Simulation summary

Nb₆AsP₅ (space group Cm, no. 8), under uniaxial strain of +2% in the [001] direction
functional: PBE
lattice parameter a: 11.92 Å
b-axis lattice constant: 3.347 Å
cell parameter along the c axis: 10.28 Å
crystal density: 6.659 g/cc
mean nearest-neighbor separation: 2.548 Å
shortest center-to-vertex distance in the As coordination polyhedron: 2.602 Å

Pb₂MgS₂Se (space group P3m1, no. 156)
functional: PET-MAD-S 1.6 (machine-learned potential)
bulk modulus: 58 GPa

MnP-type PdGe (space group Pnma)
functional: MACE-MPA-0 (machine-learned potential)
cell volume per atom: 16.5 Å³ per atom
measured: volume = 15.75 Å³/atom (diffraction)

Mn₂Fe₃PdNi₄ (space group P4mm, no. 99)
functional: PBE
magnetization M: 1.84 μB/atom

LiNi₂Sn (space group Fm-3m, no. 225), under biaxial strain of -2% in the (110) plane
functional: PBE
cell volume per atom: 13.2 Å³ per atom
measured: unstrained LiNi2Sn (Fm-3m): volume = 13.25 Å³/atom (diffraction)

TeMoO₆ (space group P2₁/m, no. 11)
functional: PBEsol
cell volume per atom: 13.7 Å³ per atom

ordered InSb₀.₅As₀.₅ (space group P-4m2, no. 115)
functional: PET-OMAD-S (machine-learned potential)
cell volume per atom: 31.4 Å³ per atom

BaSrHfSnO₆ (space group Pmmm, no. 47), under uniaxial strain of +0.8% in the [010] direction
functional: PBEsol
effective mass of electrons: 0.34 m0

LuCuNBr (space group P3m1)
functional: PBEsol
lowest zone-center optical phonon frequency (negative if imaginary): -44.34 cm^-1
mean high-frequency relative permittivity: 7.107

WMoS3Te (space group P21/m)
functional: LDA
remark: doubtful
effective mass of electrons: 0.57 m0

Cd₃SSeTe (space group P3m1, no. 156), under biaxial strain of -2% in the (11-20) plane
functional: PBEsol
ΔE vs. the undeformed cell: 5.648 meV/atom
average of the two in-plane principal stresses (tension taken as positive): -1.468 GPa

Ge₃Hf₃N₈ (space group R3, no. 146)
functional: GLLB-SC
calculated VBM–CBM gap: 2.34 eV

Rb₂PbO₃ (space group Cmc2₁, no. 36), under biaxial strain of -2% in the (001) plane
functional: HSE06@PBE
calculated VBM–CBM gap: 2.70 eV

Y3Sc2InN6 (space group P2/m), -1.5% uniaxial strain along [100]
functional: PBEsol
hole effective mass (harmonic mean over directions): 0.457 m0
ΔE vs. the undeformed cell: 2.773 meV/atom
uniaxial stress (+ tensile, − compressive): -4.448 GPa

HfNbCN (space group P4/mmm), +0.5% biaxial strain in the (001) plane
functional: PBEsol
density of states within about 0.2 eV of the Fermi energy: 0.350 states/eV per atom
average vF: 8.019 10⁵ m/s
ΔE vs. the undeformed cell: 1.222 meV/atom
average of the two in-plane principal stresses (tension taken as positive): 3.630 GPa

HfZrN2 (space group Pmma)
functional: PBEsol
crystal density: 10.69 g/cc
mean nearest-neighbor separation: 2.262 Å

TiF₂Cl₂ (space group Cmmm, no. 65), under biaxial strain of +0.5% in the (010) plane
functional: rev-vdW-DF2
cell volume per atom: 22.9 Å³ per atom

MoTe₂, 2D form
functional: PBEsol
electron affinity χ: 3.75 eV

NaAuRe₂O₈ (space group I-4, no. 82)
functional: PBEsol
lattice parameter a: 5.398 Å
cell parameter along the c axis: 11.28 Å
crystal density: 7.281 g/cc
mean nearest-neighbor separation: 1.860 Å

Co2PBi (space group P-6m2)
functional: PET-OMat-S (machine-learned potential)
c44: 3.44 GPa
Voigt-Reuss-Hill Poisson ratio ν_VRH: 0.441

CuSe (space group P6₃mc, no. 186)
functional: PBE+D3(BJ)
cell volume per atom: 19.9 Å³ per atom
measured: CuSe (P63/mmc): volume = 19.31 Å³/atom (diffraction)

TaSi (space group P63/mmc), at 1.5 GPa
functional: optB88-vdW
lowest zone-center optical phonon frequency (negative if imaginary): 67.04 cm^-1

YScO₃ (space group R-3c, no. 167)
functional: PBE
calculated VBM–CBM gap: 3.76 eV
measured: YScO3 (phase not stated): band gap = 5.8 eV (film, co-sputtered on Ge)

B₂NP (space group P3m1, no. 156)
functional: r²SCAN
E_form: -0.28 eV/atom

orthorhombic ZnSiN₂ (space group Pna2₁, no. 33)
functional: HSE03
calculated VBM–CBM gap: 4.68 eV

HfWO5 (space group Pmn21)
functional: LDA
E_form: -2.99 eV/atom

Al2AsSb (space group P-4m2), +3% biaxial strain in the (001) plane
functional: PBEsol
cell volume per atom: 26.6 Å³ per atom

VNiSi (space group F-43m, no. 216), lattice fixed to that of TaNiSi
functional: r²SCAN
remark: without LO-TO splitting
top zone-centre optical mode: 271 cm^-1

PbGeCTe, 2D form, -1% in-plane biaxial strain
functional: PBEsol
remark: doubtful
vacuum work function: 3.21 eV

SnPt₃S₂Se₆, 2D form, -1.6% uniaxial strain along the shortest lattice vector
functional: PBE
electron affinity χ: 4.51 eV

ideal beta-cristobalite GeO₂
functional: PBEsol+D3(BJ)
E_form: -1.45 eV/atom
measured: GeO2 (phase not stated): formation enthalpy = -580 kJ/mol, or -2.004 eV/atom (298 K)

Cu₃Al₂ (space group C2/m, no. 12)
functional: RPBE
density of states within about 0.2 eV of the Fermi energy: 0.211 states/eV per atom